Nd5Ge3C in P63/mcm; r²SCAN (remark: has imaginary modes); softest phonon mode frequency (negative if unstable) -43 cm⁻¹; upper limit of the phonon spectrum 505 cm⁻¹
CaAl2S4 in Fddd, temp. 300 K; r²SCAN; third- to second-order force ratio F3/F2 in percent at classical thermal displacements 16; 100 × τ_4ph⁻¹/τ_total⁻¹ for heat-carrying modes 7; off-diagonal contribution to lattice thermal conductivity in percent 22
Ge7F16 in Cc; r2SCAN and r2SCAN+rVV10; clamped-ion dielectric permittivity ε(∞) 2.84; ionic dielectric constant ε_ion 17.9; refr. index 1.69; birefringence 0.056; electronic zero-frequency reflectivity R(0) 0.065; electronic polarizability αe 30.0 Å³ per formula unit
hexagonal Li3P in P63/mmc, electron transport; HSE06 + SOC; thermoelectric power at 300 K and a carrier density of 1e+18 cm⁻³ -399 μV K⁻¹; thermoelectric power at 300 K and a carrier density of 1e+19 cm⁻³ -209 μV K⁻¹; thermoelectric power at 300 K and a carrier density of 1e+20 cm⁻³ -66 μV K⁻¹
LiCa4B3N6 in Im-3m, temp. 300 K; r²SCAN; frequency below which phonons contribute 50% of κL in 100 nm grains 126 cm⁻¹; frequency below which phonons contribute 90% of κL in 100 nm grains 237 cm⁻¹
Ba2MgSi2O7 in P-421m, electron transport; HSE06 + SOC; thermoelectric power at 600 K and a carrier density of 1e+18 cm⁻³ -487 μV K⁻¹; thermoelectric power at 600 K and a carrier density of 1e+19 cm⁻³ -291 μV K⁻¹; thermoelectric power at 600 K and a carrier density of 1e+20 cm⁻³ -120 μV K⁻¹
TaO2 in I41/a; HSE; clamped-ion dielectric permittivity ε(∞) 7.71; refr. index 2.78; birefringence 0.227; electronic zero-frequency reflectivity R(0) 0.221; electronic polarizability αe 5.77 Å³ per formula unit
Na2ReO3 in P63/mcm, at 300 K; r²SCAN; lattice thermal conductivity (kL) 3.2 W/mK; lattice contribution to thermal conductivity in the isotopically pure limit 3.2 W/mK; κph with boundary scattering for 100 nm grains 2.2 W/mK; lattice thermal diffusivity 1.3 mm²/s; CV/V 2.49 MJ/(m³ K); heat-capacity-weighted anharmonic linewidth-to-frequency ratio in percent 3.2
Cu3Ag in P4/nmm; r²SCAN; transition temperature Tc calculated with μ* set to 0.10 0.00 K; transition temperature Tc calculated with μ* set to 0.16 0.00 K
Cd2SnGeP4 in I-4, holes; HSE06 + SOC; thermoelectric power at 900 K and a carrier density of 1e+18 cm⁻³ 673 μV K⁻¹; thermoelectric power at 900 K and a carrier density of 1e+19 cm⁻³ 476 μV K⁻¹; thermoelectric power at 900 K and a carrier density of 1e+20 cm⁻³ 286 μV K⁻¹; thermoelectric power at 900 K and a carrier density of 1e+21 cm⁻³ 126 μV K⁻¹
YScSe3 in R3, temp. 300 K; r2SCAN+rVV10; lattice thermal conductivity along the a axis within a single 100 nm grain 2.1 W/mK; lattice thermal conductivity κL of an individual 100 nm crystallite along the b axis 2.1 W/mK; lattice contribution to the thermal conductivity along c within one grain of size 100 nm 1.7 W/mK
Mg2In2Te5 in P-3m1, at 300 K; r2SCAN+rVV10; a-axis lattice thermal conductivity 2.2 W/mK; κL along b 2.2 W/mK; lattice thermal conductivity along the c axis 0.63 W/mK
α-AlH3; r²SCAN; clamped-ion dielectric permittivity ε(∞) 4.09; ionic dielectric constant ε_ion 6.05; refr. index 2.02; birefringence 0.036; electronic zero-frequency reflectivity R(0) 0.114; electronic polarizability αe 4.04 Å³ per formula unit
Ca3Al2O6 in I4/mmm, temp. 600 K; r²SCAN; lattice thermal conductivity (kL) 4.1 W/mK; lattice contribution to thermal conductivity in the isotopically pure limit 4.1 W/mK; κph with boundary scattering for 100 nm grains 3.8 W/mK; lattice thermal diffusivity 1.2 mm²/s; CV/V 3.33 MJ/(m³ K); heat-capacity-weighted anharmonic linewidth-to-frequency ratio in percent 6.3
GaPO4 in C2221; r²SCAN; refractive index for light polarized along the a axis 1.571; refractive index for light polarized along the b axis 1.568; refractive index for light polarized along the c axis 1.562 [experiment: GaPO4 (P3121): refractive index = 1.599 (single crystal, in the basal plane), refractive index = 1.611 (single crystal, along c)]
Ba3(AsO4)2 in R-3m, holes; r2SCAN + SOC; thermoelectric power at 600 K and a carrier density of 1e+18 cm⁻³ 801 μV K⁻¹; thermoelectric power at 600 K and a carrier density of 1e+19 cm⁻³ 603 μV K⁻¹; thermoelectric power at 600 K and a carrier density of 1e+20 cm⁻³ 405 μV K⁻¹; thermoelectric power at 600 K and a carrier density of 1e+21 cm⁻³ 212 μV K⁻¹
LaZr3F15 in R3m, holes; HSE06 + SOC (remark: The holes are so heavy that they may hop rather than move in bands, which the calculation assumes); thermoelectric power at 900 K and a carrier density of 1e+18 cm⁻³ 848 μV K⁻¹; thermoelectric power at 900 K and a carrier density of 1e+19 cm⁻³ 650 μV K⁻¹; thermoelectric power at 900 K and a carrier density of 1e+20 cm⁻³ 452 μV K⁻¹; thermoelectric power at 900 K and a carrier density of 1e+21 cm⁻³ 254 μV K⁻¹
Mg7Si8O22(O2) in C2/m; r²SCAN; rms atomic displacement of magnesium per Cartesian direction at 0 K 0.051 Å; rms atomic displacement of silicon per Cartesian direction at 0 K 0.040 Å; rms atomic displacement of oxygen per Cartesian direction at 0 K 0.056 Å
SrInF5 in C2/c; r²SCAN; upper limit of the phonon spectrum 518 cm⁻¹; frequency of the highest longitudinal optical (LO) mode at the Γ point 518 cm⁻¹; centroid of the phonon DOS 252 cm⁻¹; first-moment Debye temperature 484 K; max. phononic bandgap width 0 cm⁻¹; zero-point energy 46.9 meV per atom
YScZn2Sn2 in P63/mmc; PBEsol + SOC; transition temperature Tc calculated with μ* set to 0.10 0.00 K; transition temperature Tc calculated with μ* set to 0.16 0.00 K
Rb3CeAc2S6 in C2/m; r2SCAN+rVV10; avg. on-site spring constant k of Rb 34 N/m; avg. on-site spring constant k of Ce 122 N/m; avg. on-site spring constant k of Ac 129 N/m; avg. on-site spring constant k of S 75 N/m
BaSrHf2O6 in I-42m; r²SCAN (remark: has imaginary modes); softest phonon mode frequency (negative if unstable) -35 cm⁻¹; upper limit of the phonon spectrum 818 cm⁻¹
Sr4PdO6 in R-3c; r²SCAN; vibrational Helmholtz energy A_vib at 50 K 52 meV per atom; vibrational Helmholtz energy A_vib at 100 K 50 meV per atom; vibrational Helmholtz energy A_vib at 200 K 38 meV per atom; vibrational Helmholtz energy A_vib at 298 K 18 meV per atom; vibrational Helmholtz energy A_vib at 600 K -83 meV per atom; vibrational Helmholtz energy A_vib at 1000 K -275 meV per atom
Dy2Se3 in Pnma; r²SCAN; highest polar LO phonon frequency 211 cm⁻¹
β-Li2TiO3 in C2/c; r²SCAN; average longitudinal optical (LO) phonon energy 89 meV
InAl2P3 in Cc; r²SCAN; rms atomic displacement of indium per Cartesian direction at 298 K 0.093 Å; rms atomic displacement of aluminum per Cartesian direction at 298 K 0.087 Å; rms atomic displacement of phosphorus per Cartesian direction at 298 K 0.084 Å
zincblende MnSe; r²SCAN; rms atomic displacement of manganese per Cartesian direction at 298 K 0.131 Å; rms atomic displacement of selenium per Cartesian direction at 298 K 0.122 Å
Ba4InTaO8 in Cmmm, temp. 600 K; r²SCAN; 50% thermal conductivity accumulation frequency 51 cm⁻¹; 90% thermal conductivity accumulation frequency 316 cm⁻¹
Mn2GeO4 in Pnma, at 300 K; r2SCAN+U; median mean free path Λ of thermal energy carriers 26 nm; median group velocity of heat-carrying phonons 3.0 km s⁻¹; median relaxation time of heat-carrying phonons 7.3 ps
BiGaTeO6 in P312; r²SCAN; percent expansion of the a axis for 1% volume expansion 0.23; percent c-axis strain at 1% volumetric strain 0.54
LuOI in P4/nmm, temp. 300 K; r2SCAN+rVV10; lattice thermal conductivity (kL) 4.8 W/mK; lattice contribution to thermal conductivity in the isotopically pure limit 4.8 W/mK; κph with boundary scattering for 100 nm grains 3.7 W/mK; lattice thermal diffusivity 3.0 mm²/s; CV/V 1.61 MJ/(m³ K); heat-capacity-weighted anharmonic linewidth-to-frequency ratio in percent 2.2
SrLaAlO4 in I4mm, temp. 600 K; r²SCAN; a-axis lattice thermal conductivity 5.1 W/mK; κL along b 5.1 W/mK; lattice thermal conductivity along the c axis 3.9 W/mK